DFT results

| Crystal | Symmetry | System | Method | Remark | Highest phonon wavenumber at q = 0 (without LO–TO splitting) [cm^-1] | experiment |
|---|---|---|---|---|---|---|
| orthorhombic ordered Sn0.5Ge0.5O2 | Cmmm | at 7.5 GPa | rigid-ion Morse (force field) | without LO-TO splitting | 957 | - |
| trigonal Te | P3121 | -4.5% uniaxial strain along [1-100], other dimensions held | PET-OMat-S+D3(BJ) (machine-learned potential) | without LO-TO splitting | 141 | unstrained Te (trigonal, P3121): highest zone-centre phonon = 140 cm⁻¹ (300 K, Raman scattering) |